Computed values

* ZnAlAsS (R3m): mBEEF (remark: doubtful: the cell isn't fully relaxed) cell volume per atom 21.6 Å3/atom
* Ag3Cu2 (Fmmm): PBEsol cell volume per atom 14.6 Å3/atom
* AuCu$_{4}$In (P3m1): r2SCAN cell volume per atom 14.7 Å3/atom
* Li$_{2}$GaAlO$_{4}$ (I$\bar{4}$): r2SCAN+D3(BJ) cell volume per atom 10.2 Å3/atom
* fluorite CaF$_{2}$: r2SCAN cell volume per atom 13.5 Å3/atom [observed: volume 13.59 Å³/atom (diffraction)]
* MgMoO4 (Cmcm): vdW-DF-cx cell volume per atom 13.3 Å3/atom [observed: MgMoO4 (C2/m): volume 13.23 Å³/atom (293 K, diffraction)]
* SnI$_{2}$ (R$\bar{3}$m): rev-vdW-DF2 cell volume per atom 41.1 Å3/atom
* TiMnRhGe (F$\bar{4}$3m), -0.8% (001) biaxial strain: r2SCAN cell volume per atom 13.0 Å3/atom
* LiBaP (Cmcm): PBEsol cell volume per atom 24.7 Å3/atom
* BaSbAs (P3m1): PBEsol cell volume per atom 31.2 Å3/atom
* Cu$_{2}$MgTiS$_{2}$Se$_{2}$ (Fmm2): PBEsol cell volume per atom 20.6 Å3/atom
* SrPb$_{5}$Te$_{6}$ (C2/m): r2SCAN cell volume per atom 35.5 Å3/atom
* YScAs (P4/nmm): optB88-vdW cell volume per atom 22.3 Å3/atom
* ScInAlN$_{3}$ (P3m1), under an applied pressure of 4 GPa: PBEsol cell volume per atom 10.5 Å3/atom
* MgHgS$_{2}$ (R3m): PBEsol+D3(BJ) cell volume per atom 23.6 Å3/atom
* V5Pd (Cmmm), at 1.5 GPa: r2SCAN cell volume per atom 13.3 Å3/atom